First-principles data

Crystal  Space group  System  Functional  Remark  Result  measured
NpOI  P4/nmm  -  rev-vdW-DF2  -  volume 24 Å³/atom  volume 25.14 Å³/atom (diffraction)
BaPb2F5I  P4/nmm  (1 0 0)-oriented surface, 6.0 Å film  r2SCAN meta-GGA  -  ionization potential 6.8 eV  -
Y4AuAl3  P4/mmm  (1 1 0)-oriented surface, 10.1 Å film  DFT (PBEsol)  -  calculated band gap 0.0 eV  -
TlSe-type InGaTe2  -  (1 0 0)-oriented surface, 12.4 Å film  DFT (PBEsol)  -  surface energy 0.2 J/m2  -
NbMoSe3Te  Imm2  -  PBEsol+DMFT  -  largest lasting moment of a d shell in the paramagnet 0.231 μB; largest instantaneous moment of a d shell 1.778 μB; mass enhancement of the quasiparticles 1.149  -
Cd4ZnS5  -  (010) film, about 10 Å thick ({110} on the underlying cubic axes), with Te for the outermost S  r2SCAN meta-GGA  -  ionization potential 5.0 eV  -
Pt5Se6Te4  P-1  bromine at the selenium position (site 2 of 3), 1 in 12  BEEF-vdW  doubtful: it includes the strain energy of another functional's geometry  substitution energy 0.4 eV  -
YCu4Zn2  I4/mmm  (100) surface, 15.9 Å film  r2SCAN meta-GGA  -  mean distance to the nearest neighbour 2.480 Å; distance between the film's outermost nuclei 15.00 Å; shortest distance between two atoms 2.371 Å  -
Ge8Sn4SeSTe10  Cm  -  DFT (PBEsol)  -  formation energy -0.2 eV/atom  -
Mg5La4Y  P4/mmm  (110) surface, 11.0 Å film  vdW-DF2  -  work function 3.4 eV  -
Zr4TiC5  C2/m  sodium at the zirconium position (site 1 of 2), 1 in 12  HSE06 hybrid DFT  doubtful: it includes the strain energy of another functional's geometry  substitution energy 8.1 eV  -
GaAl4P2As3  R3m  cadmium at the gallium position, 1 in 4  DD-PBE0  doubtful: differences from other cells or methods may come from unequal k-meshes, smearings or other settings  calculated widest gap near the Fermi level 1.126 eV; net spin moment of the cell 0.000 μB; largest spin moment on one atom 0.000 μB  -
RhPt  P4/nmm  -  DFT (PBEsol)  -  volume 14 Å³/atom  -
Al6P5Sb  C2  neutral phosphorus-on-aluminum antisite defect (site 2 of 3), 36-atom cell  HSE06 hybrid DFT  -  calculated widest gap near the Fermi level 1.052 eV; calculated gap between filled and empty levels 0.536 eV  -
PbGe2Br6  R-3m  neutral germanium self-interstitial, 36-atom cell, from the pure elements  rVV10  -  formation energy 1.9 eV  -
MgLa4Zn  P4/mmm  calcium at the magnesium position, 1 in 4  PET-OMat-S (machine-learned potential)  -  substitution energy 0.5 eV  -
InGa2P2Sb  Imm2  (1 0 0)-oriented surface, 8.1 Å film  HSE06 hybrid DFT  -  electron affinity 3.7 eV  -
WRhNi2  P4/mmm  -  MACE-MPA-0 (machine-learned potential)  -  volume 13 Å³/atom  -
Mg2CdZn5O8  R3m  -  HSE06 hybrid DFT  -  lattice constant a 3.262 Å; lattice constant c 64.59 Å  -
WReSSe3  Pmn21  -  TM  -  density of states within about 0.4 eV of the Fermi level 0.463 states/eV per atom  -
Hf2TaSe6  C2/m  two-dimensional (2D) nanosheet, 1 layer  r²SCAN+D3(BJ)  -  formation energy -1.2 eV/atom  -
LaPdSn  P31m  neutral palladium vacancy (next to 3 La and 6 Sn), 27-atom cell  r2SCAN meta-GGA  -  density of states within about 0.4 eV of the Fermi level 0.438 states/eV per atom  -
CaMg2S3  Immm  -  HSE06 hybrid DFT  -  calculated band gap 4.1 eV  -
CrPdAs  P-62m  (10-10) surface, 22.4 Å film  DFT (PBEsol)  -  magnetic moment 1.0 μB/atom  -